| Formula | Space group | System | experimental value | Method | Remark | Result |
|---|---|---|---|---|---|---|
| monoclinic Mg3Zr2TiN6 | C2/m, No. 12 | - | - | r2SCAN meta-GGA | - | lowest optical phonon at the zone centre (negative if imaginary) 56.87 cm⁻¹ |
| hexagonal SrZn3Ag2 | P6/mmm, No. 191 | - | - | r2SCAN meta-GGA | - | resistivity from phonons at 300 K (in the basal plane) 17.29 μΩ cm; resistivity from phonons at 300 K (along c) 10.78 μΩ cm; electron-phonon coupling constant λ 0.540; electrons' mean free path at 300 K 8.299 nm |
| monoclinic Ti2VGeSi5 | C2, No. 5 | - | - | PET-MAD-S 1.6 (machine-learned potential) | - | lowest optical phonon at the zone centre (negative if imaginary) 139.2 cm⁻¹ |
| rhombohedral LiThNTe | R-3m, No. 166 | - | - | optB88-vdW | - | energy of formation -1.58 eV per atom |
| rhombohedral Ca2Pd3As | R-3m, No. 166 | - | - | optB88-vdW | doubtful: it includes the strain energy of another functional's geometry | energy of formation -0.81 eV per atom |
| cubic Cu6InSn | Fm-3m, No. 225 | with the lattice vectors of Ag6InSn | - | HSE06 hybrid DFT | - | calculated band gap 0.00 eV |
| trigonal LaPt2PdSi2 | P-3m1, No. 164 | - | - | HSE06 hybrid DFT | - | density of states within about 0.2 eV of the Fermi level 0.356 states/eV per atom |
| monoclinic MgMn2O3 | C2/m, No. 12 | - | - | optPBE-vdW | - | largest spin moment on one atom 4.294 μB |
| AcCuOTe | P4/nmm | +1% biaxial strain in the (001) plane | - | r2SCAN meta-GGA | - | strain normal to the (001) plane -1.242 % |
| rhombohedral Sc3C | R-3c, No. 167 | - | - | SevenNet-0 (machine-learned potential) | - | volume 19.8 Å³ per atom |
| cubic Nb3Pd | Pm-3n, No. 223 | - | - | DFT-LDA | - | highest zone-centre vibration of the computed cell 237.1 cm⁻¹; Poisson's ratio (Hill average) 0.342; longitudinal speed of sound in a polycrystal 5.682 km/s; transverse speed of sound in a polycrystal 2.782 km/s; elastic Debye temperature 365.8 K |
| Hg2Zn3S4Se | Imm2 | - | - | Stillinger-Weber (force field) | - | lowest optical phonon at the zone centre (negative if imaginary) 36.53 cm⁻¹ |
| trigonal MgYIr2Ga2 | P-3m1, No. 164 | +2% equibiaxial strain in (0001), other strain components zero | - | HSE06 hybrid DFT | - | lowest optical phonon at the zone centre (negative if imaginary) 71.29 cm⁻¹ |
| HfZr2PbO8 | I-42m | - | - | DFT (PBEsol) | - | energy of formation -2.83 eV per atom |
| cubic SrPd4In | F-43m, No. 216 | - | - | HSE06 hybrid DFT | - | calculated band gap 0.00 eV |
| monoclinic Na2AgTiF7 | Cm, No. 8 | - | - | G0W0+BSE | - | binding energy of the lowest direct exciton 1.909 eV; energy of the lowest bright exciton 4.259 eV; refractive index at 589 nm with excitons 1.548 |
| hexagonal Ti6AgSb2 | P-62m, No. 189 | - | - | DFT (PBEsol) | without LO-TO splitting | top optical phonon 282 cm⁻¹ |
| CsGeFBr2 | P21/m | - | - | DFT (PBEsol) | doubtful | mean electron mass 0.55 electron masses |
| rhombohedral Pd3Cu2 | R-3m, No. 166 | pressure: 8 GPa | - | r2SCAN meta-GGA | without LO-TO splitting | top optical phonon 266 cm⁻¹ |
| monoclinic zirconium(IV) oxide | - | - | a = 5.148, b = 5.203, c = 5.316 Å (on the paper's own axes), density = 5.65 g/cm³ (monoclinic) | r2SCAN meta-GGA | - | lattice constant a 5.154 Å; lattice constant b 5.226 Å; lattice constant c 5.331 Å; density 5.778 g/cm³; mean distance to the nearest neighbour 2.087 Å; β of the conventional cell 99.41 ° |
| TiNb3CN3 | Pm-3m | - | - | SevenNet-l3i5 (machine-learned potential) | - | bulk modulus 299 GPa |
| tetragonal Na2HgSiSe4 | I-42m, No. 121 | - | - | MACE-MPA-0 (machine-learned potential) | - | lowest optical phonon at the zone centre (negative if imaginary) 29.97 cm⁻¹ |
| cubic V3Ru | Pm-3n, No. 223 | - | - | r2SCAN meta-GGA | - | bulk modulus 240 GPa |
| SrLaAgSeTe2 | Cmcm | - | - | BLYP | - | hole mass (harmonic mean over directions) 0.519 m_e |
| tetragonal Ni2CuGa | P4/mmm, No. 123 | under +6.75% shear between [110] and [001] | - | r2SCAN+SOC | doubtful | mean Fermi velocity 3.947 10⁵ m/s |
| tetragonal Al5P4As | I-4m2, No. 119 | uniaxial [100] strain of -2.4% | - | MS-B86bl | - | volume 21.1 Å³ per atom |
| cubic InScCu4 | F-43m, No. 216 | - | - | SCAN | - | density of states within about 0.2 eV of the Fermi level 0.093 states/eV per atom |
| orthorhombic Rb2K2Au4SeS3 | Imm2, No. 44 | - | - | HSE06 hybrid DFT | - | calculated band gap 2.87 eV |
| tetragonal Nb4SiGe3Se4 | I-42m, No. 121 | - | - | rVV10 | - | energy of formation -0.44 eV per atom |
| B2 CoGa | - | (111) biaxial strain, ε = +3% | - | WC | - | density of states within about 0.2 eV of the Fermi level 0.755 states/eV per atom; mean Fermi velocity 2.538 10⁵ m/s |
| tetragonal Ti2As | P4/nmm, No. 129 | with the lattice vectors of Sc2As | - | r2SCAN meta-GGA | - | mean distance to the nearest neighbour 2.810 Å; mean distance from the Ti site to its first shell of neighbours 2.844 Å |
| tetragonal B2NP | P-4m2, No. 115 | - | - | vdW-DF3-opt2 | without LO-TO splitting | top optical phonon 966 cm⁻¹ |